Simulation summary

[PBE+D3(BJ)] vulcanite (copper monotelluride): a = 3.139 Å, unit-cell edge length b = 3.991 Å, lattice constant c = 6.798 Å, crystal density = 7.453 g/cm^3, average distance from each atom to its closest neighbor = 2.589 Å, mean layer spacing = 6.798 Å; vs measured: a = 3.15 Å (powder X-ray diffraction, on the paper's own axes), density 7.1 g/cm³ (vulcanite, calculated from X-ray cell)
[PBE] CuTaS2 (P63mc): a = 3.376 Å, lattice constant c = 13.34 Å
[PBE] PbSbAsO6 (P312): a = 5.186 Å, lattice constant c = 5.505 Å, crystal density = 6.472 g/cm^3, average distance from each atom to its closest neighbor = 1.977 Å, closest atom–atom distance = 1.884 Å
[PBE] barium zirconate (BaZrO3) (R-3m), Bi_Zr center, 25% Bi doping, -2% biaxial strain in the (111) plane: a = 5.860 Å, lattice constant c = 7.604 Å, average nearest-neighbor distance at the 6-coordinate dopant site = 2.184 Å, volumetric strain based on volume per atom = 2.263 %